First-principles data

formula  space group  expt.  functional  incompressibility [GPa]
Ba  Im-3m  bulk modulus = 10.3 GPa (bcc)  PET-MAD-S 1.6 (machine-learned potential)  9
NiTiZrSi3  Amm2  -  PET-OMat-S (machine-learned potential)  128
Bi2Sb2Se3Te3  Pm  -  MACE-MPA-0+D3(BJ) (machine-learned potential)  31
BiCrO3  R32  -  MACE-MPA-0 (machine-learned potential)  145
CdK4As2  R-3m  -  r2SCAN  16
zinc monoxide  F-43m  ZnO (P63mc): bulk modulus = 143 GPa  PBEsol  145
NiPd  Pmmn  -  PBE  175
beta-GaInO3  -  -  MACE-MPA-0 (machine-learned potential)  124